{"formula": "TiBr2 (titanium(II) bromide)", "sg": "P6_3/mmc", "xc": "r2SCAN+D4", "mean atomic volume [Å3/atom]": 24.3}
{"formula": "antiperovskite InNd3N", "xc": "r2SCAN meta-GGA", "mean atomic volume [Å3/atom]": 25.4, "experiment": "volume 24.70 Å³/atom (diffraction)"}
{"formula": "Nb4TaNi4Sb3O24", "sg": "P-1", "xc": "r2SCAN+U", "mean atomic volume [Å3/atom]": 11.3}
{"formula": "NiV4B4", "sg": "C2/m", "xc": "r2SCAN meta-GGA", "mean atomic volume [Å3/atom]": 9.1}
{"formula": "TiPd2O6", "sg": "Pnnm", "xc": "r2SCAN+U", "mean atomic volume [Å3/atom]": 10.6}
{"formula": "Al2Pd", "sg": "Fm-3m", "xc": "DFT-LDA", "mean atomic volume [Å3/atom]": 16.6}
{"formula": "Al3InP4", "sg": "I-42m", "xc": "HSE06 hybrid DFT", "mean atomic volume [Å3/atom]": 21.7}
{"formula": "AlMgKAs2", "sg": "P2_1/c", "xc": "HSE06 hybrid DFT", "mean atomic volume [Å3/atom]": 25.5}
{"formula": "Al3Ga2La3O12", "sg": "I4_1/acd", "xc": "r2SCAN meta-GGA", "mean atomic volume [Å3/atom]": 12.2}
{"formula": "BiSb3", "sg": "P2_1/m", "xc": "r2SCAN meta-GGA", "mean atomic volume [Å3/atom]": 33.2}
{"formula": "VFeRuAl", "sg": "F-43m", "xc": "r2SCAN meta-GGA", "mean atomic volume [Å3/atom]": 12.4}
{"formula": "Si3P4", "sg": "P2_1/m", "xc": "r2SCAN meta-GGA", "mean atomic volume [Å3/atom]": 22.4}
{"formula": "PtMg2Si", "sg": "P6_3/mmc", "xc": "HSE06+D3", "mean atomic volume [Å3/atom]": 15.9, "experiment": "volume 16.73 Å³/atom (diffraction)"}
{"formula": "WONI", "sg": "Pnma", "xc": "r2SCAN+rVV10", "mean atomic volume [Å3/atom]": 20.4}
{"formula": "ZnInVO4F2", "sg": "Pna21", "xc": "r2SCAN meta-GGA", "mean atomic volume [Å3/atom]": 12.6}
{"formula": "In2HgSe2", "sg": "P-6m2", "xc": "r2SCAN meta-GGA", "mean atomic volume [Å3/atom]": 32.4}